Computed values

alphaII-vanadium oxyphosphate by DFT (r2SCAN) → density 3.37 g/cm³, formation energy with respect to competing phases -76 meV atom⁻¹, atomization energy per atom 5.61 eV/atom
orthorhombic Ca5PdCd2 intermetallic (space group Fmmm) by DFT (r2SCAN) → net magnetic moment μ 0.00 μB per atom
orthorhombic zinc metasilicate (space group Cmme), compare: mixture by DFT-PBEsol → GGA-PBEsol atomic volume 14.01 Å3/atom, PBEsol formation energy -2.278 eV/atom [measured: ZnSiO3 (C2/c): volume 11.05 Å³/atom (diffraction); ZnSiO3 (phase not stated): formation enthalpy -1262 kJ/mol]
orthorhombic nickel vanadium selenide NiVSe (space group Pnma) by DFT-PBE → G 26 GPa, Young's modulus E 72 GPa
rhombohedral BaSrYPaO6 (space group R3) by DFT (r2SCAN) → calculated electronic band gap 3.88 eV
orthorhombic sodium gold antimonide NaAuSb (space group Pnma) by DFT (r2SCAN) → cell volume per atom 23.6 Å3/atom
hexagonal thallium silver selenide TlAgSe (space group P-62m) by r2SCAN+rVV10 → G 15 GPa, Young's modulus E 42 GPa
orthorhombic CsSrBi intermetallic (space group Pnma) by DFT (r2SCAN) → enthalpy of formation -0.89 eV/atom
Mg(OH)2 (space group Fdd2) by r2SCAN+D3 → net magnetic moment μ 0.00 μB per atom
orthorhombic PrZn3 intermetallic (space group Pnma) by DFT-PBE → density 6.98 g/cm³, formation energy with respect to competing phases 4 meV atom⁻¹, DOS at the Fermi level 0.79 per eV per atom
cubic VFe intermetallic (space group Pm-3m) by DFT (r2SCAN) → density 7.01 g/cm³, formation energy with respect to competing phases 55 meV atom⁻¹, atomization energy per atom 4.72 eV/atom, DOS at the Fermi level 0.82 per eV per atom
tetragonal potassium nickel cobalt telluride KNiCoTe2 (space group I-4m2) by r2SCAN+rVV10 → maximum local magnetic moment 1.87 Bohr magnetons, spontaneous magnetization 0.00 T, Fermi-level spin polarization magnitude 0.0 %, energy advantage of parallel spin alignment over the best alternative arrangement -12 meV per magnetic atom
cubic double perovskite Sr2CrMoO6 by DFT (r2SCAN) → enthalpy of formation -2.77 eV/atom
CaMn2Sb2 (space group I4/mmm) by r2SCAN+rVV10 → maximum local magnetic moment 4.04 Bohr magnetons, spontaneous magnetization 0.00 T, energy advantage of parallel spin alignment over the best alternative arrangement -278 meV per magnetic atom [measured: CaMn2Sb2 (P-3m1): ordered moment 3.46 μB (for Mn, neutron diffraction)]
Ti3O4 (space group I4/mmm) by DFT-PBE → net magnetic moment μ 0.00 μB per atom
cubic Ir2MnAl intermetallic (space group Pm-3m) by DFT (r2SCAN) → enthalpy of formation -0.74 eV/atom
orthorhombic lithium aluminum disulfide (space group Pmc21) by r2SCANh → cell volume per atom 19.7 Å3/atom
CuMnCrO4 (space group P2/m) by r2SCAN+U → maximum local magnetic moment 2.80 Bohr magnetons, spontaneous magnetization 0.83 T, energy advantage of parallel spin alignment over the best alternative arrangement 1 meV per magnetic atom
tetragonal MgZr2In5 intermetallic (space group I4/mmm) by DFT (r2SCAN) → bulk modulus B 82 GPa
RbTiCl4 (space group Cmc21) by r2SCAN+U+rVV10 → net magnetic moment μ 0.00 μB per atom
cubic chromium gallium carbide Cr3GaC (space group Pm-3m) by DFT (r2SCAN) → density 6.39 g/cm³, formation energy with respect to competing phases 81 meV atom⁻¹, atomization energy per atom 4.19 eV/atom, DOS at the Fermi level 0.41 per eV per atom
monoclinic lutetium copper sulfide LuCu5S4 (space group P2/m) by hybrid DFT (HSE06) → calculated E_g^dir 2.24 eV, density 6.08 g/cm³, formation energy with respect to competing phases 21 meV atom⁻¹ [measured: LuCu5S4 (hexagonal Cu5RTe4 type): density 5.77 g/cm³ (direct density measurement)]
cubic perovskite thallium cadmium fluoride by hybrid DFT (HSE06) → calculated E_g^dir 5.51 eV
monoclinic sodium trisilicate (space group C2/c), compare: mixture by PBEsol against the same mixture → E(compound) − E(competing-phase mixture) in PBEsol 41 meV atom⁻¹
orthorhombic Pt5S4I2 (space group Immm) by rev-vdW-DF2 → cell volume per atom 22.2 Å3/atom
triclinic Rb2Al2Se3S (space group P1) by G0W0@r2SCAN, before the exciton → one-shot GW bandgap before subtracting the exciton binding energy 4.82 eV
YI3 (space group P63/mmc) by HSE06+D3 → calculated E_g^dir 2.40 eV, density 4.37 g/cm³, formation energy with respect to competing phases 117 meV atom⁻¹ [measured: YI3 (trigonal, R-3): density 4.62 g/cm³]
tetragonal lanthanum niobate (space group I41/amd), temperature: 1200 by PET-MAD corrected by r2SCAN → max(α_a, α_b, α_c) − min(α_a, α_b, α_c) for 300–1200 K (MD, DFT-corrected potential) 13.1 ppm/°C, abs(mean α_L) over 300–1200 K 4.2 ppm/°C
Li2FeCl4 (space group Cmmm) by DFT (r2SCAN) → calculated E_g^dir 1.07 eV
tetragonal silicon dioxide (space group I-42d) by DFT (r2SCAN) → cell volume per atom 14.9 Å3/atom [measured: SiO2 (P3221): volume 13.03 Å³/atom (diffraction)]
tetragonal strontium iron oxide Sr4Fe4O11 (space group P4/mmm) by r2SCAN+U → cell volume per atom 12.3 Å3/atom [measured: Sr4Fe4O11 (Cmmm): volume 12.17 Å³/atom (diffraction)]
Cs9GdTe6 (space group Cm) by DFT-PBE → enthalpy of formation -1.10 eV/atom